{"compound": "PdCoSi2", "space_group": "P21", "system": "+1% biaxial strain in the (001) plane, other dimensions held", "method": "DFT (PBE)", "N(E) within ~0.2 eV of EF [states/eV per atom]": 0.454, "E_strained − E_unstrained [meV per atom]": 2.917, "mean in-plane stress σ∥ (positive = tensile) [GPa]": 3.674}
{"compound": "PbLi2", "space_group": "Fd-3m", "system": "on the lattice of Ga2Pb", "method": "DFT (r2SCAN)", "N(E) within ~0.2 eV of EF [states/eV per atom]": 0.434}
{"compound": "L10 PtCo", "method": "DFT (PBE)", "N(E) within ~0.2 eV of EF [states/eV per atom]": 1.054, "Fermi velocity averaged over the Fermi surface [10⁵ m/s]": 3.899, "spin polarization near EF [%]": -62.56, "maximum spin magnetic moment on a single atom [μB]": 1.832, "measured": "ordered moment 1.7 μB (for Co, on a powder)"}
{"compound": "GeSiC", "space_group": "Imm2", "system": "+2% biaxial strain in the (001) plane, other dimensions held", "method": "RPBE", "N(E) within ~0.2 eV of EF [states/eV per atom]": 0.041}
{"compound": "OsTiP", "space_group": "P-62m", "system": "-2% biaxial strain in the (10-10) plane", "method": "vdW-DF2", "remark": "doubtful: the average over energy may be far from the value at the Fermi level itself, and can even change the other way", "N(E) within ~0.2 eV of EF [states/eV per atom]": 0.772}
{"compound": "ordered Co3Ge0.5Si0.5", "space_group": "P4/mmm", "method": "DFT-LDA", "N(E) within ~0.2 eV of EF [states/eV per atom]": 1.626, "spin polarization near EF [%]": -37.84, "maximum spin magnetic moment on a single atom [μB]": 0.541}
{"compound": "Mg3Cu3P4", "space_group": "P-43m", "method": "DFT (PBE)", "N(E) within ~0.2 eV of EF [states/eV per atom]": 0.517}
{"compound": "B2 PdTi", "space_group": "Pm-3m", "method": "DFT-LDA", "N(E) within ~0.2 eV of EF [states/eV per atom]": 1.559, "Fermi velocity averaged over the Fermi surface [10⁵ m/s]": 3.571}
{"compound": "TaRuSr2O6", "space_group": "P4/mmm", "system": "+1.6% biaxial strain in the (001) plane", "method": "DFT (r2SCAN)", "N(E) within ~0.2 eV of EF [states/eV per atom]": 0.210, "spin polarization near EF [%]": -80.04, "maximum spin magnetic moment on a single atom [μB]": 0.833, "E_strained − E_unstrained [meV per atom]": 8.303, "mean in-plane stress σ∥ (positive = tensile) [GPa]": 6.663}
{"compound": "Mn3Ta3Sb2", "space_group": "Pmm2", "system": "+2.4% biaxial strain in the (010) plane", "method": "DFT (PBE)", "N(E) within ~0.2 eV of EF [states/eV per atom]": 0.686, "spin polarization near EF [%]": 28.58, "maximum spin magnetic moment on a single atom [μB]": 2.502, "E_strained − E_unstrained [meV per atom]": 17.60, "mean in-plane stress σ∥ (positive = tensile) [GPa]": 6.707}
{"compound": "Ir2RhNiAl4", "space_group": "P4mm", "system": "+0.75% biaxial strain in the (001) plane", "method": "DFT (PBEsol)", "N(E) within ~0.2 eV of EF [states/eV per atom]": 0.391}
{"compound": "CoWAs", "space_group": "P4/nmm", "system": "on the lattice of MnCoAs", "method": "DFT-LDA", "N(E) within ~0.2 eV of EF [states/eV per atom]": 0.912, "spin polarization near EF [%]": 3.85, "maximum spin magnetic moment on a single atom [μB]": 0.142}
{"compound": "indium(II) telluride", "space_group": "P63/mmc", "method": "revPBE", "remark": "doubtful", "N(E) within ~0.2 eV of EF [states/eV per atom]": 0.536, "Fermi velocity averaged over the Fermi surface [10⁵ m/s]": 4.951}
{"compound": "PbCrSr2O6", "space_group": "Fm-3m", "method": "LDA+U", "N(E) within ~0.2 eV of EF [states/eV per atom]": 0.592, "maximum spin magnetic moment on a single atom [μB]": 2.406}
{"compound": "BiSnAg6", "space_group": "Pmm2", "method": "DFT (PBE)", "N(E) within ~0.2 eV of EF [states/eV per atom]": 0.262}
{"compound": "InZnLu6C2", "space_group": "P4/mmm", "method": "DFT (PBE)", "N(E) within ~0.2 eV of EF [states/eV per atom]": 0.672}
{"compound": "Tl2CaSi2", "space_group": "P4mm", "method": "DFT (PBE)", "remark": "doubtful", "N(E) within ~0.2 eV of EF [states/eV per atom]": 0.272}
{"compound": "Ni6PtMn", "space_group": "Pmm2", "method": "DFT (PBEsol)", "N(E) within ~0.2 eV of EF [states/eV per atom]": 1.379, "spin polarization near EF [%]": -54.49, "maximum spin magnetic moment on a single atom [μB]": 3.196}
{"compound": "PtW2Se2Te4", "space_group": "P3m1", "system": "on the lattice of Cr2PtSe2Te4", "method": "DFT (PBE)", "remark": "doubtful", "N(E) within ~0.2 eV of EF [states/eV per atom]": 0.367}
{"compound": "Ta4GeC3", "space_group": "P-43m", "system": "+1.5% uniaxial strain along [001]", "method": "PBE+SOC", "N(E) within ~0.2 eV of EF [states/eV per atom]": 0.384}
{"compound": "PdSnSb2", "space_group": "R3m", "method": "DFT (PBEsol)", "N(E) within ~0.2 eV of EF [states/eV per atom]": 0.409, "Fermi velocity averaged over the Fermi surface [10⁵ m/s]": 6.949}
{"compound": "ordered Zr0.75Ti0.25C", "space_group": "Pm-3m", "system": "on the lattice of HfZr3C4", "method": "DFT (PBEsol)", "remark": "doubtful", "N(E) within ~0.2 eV of EF [states/eV per atom]": 0.146}
{"compound": "Sn2Au3Pd3", "space_group": "Pmm2", "system": "-2.4% biaxial strain in the (001) plane", "method": "DFT-LDA", "N(E) within ~0.2 eV of EF [states/eV per atom]": 0.431}
{"compound": "SnGeSi", "space_group": "C2/m", "system": "+1% biaxial strain in the (001) plane", "method": "PBEsol+SOC", "N(E) within ~0.2 eV of EF [states/eV per atom]": 0.086}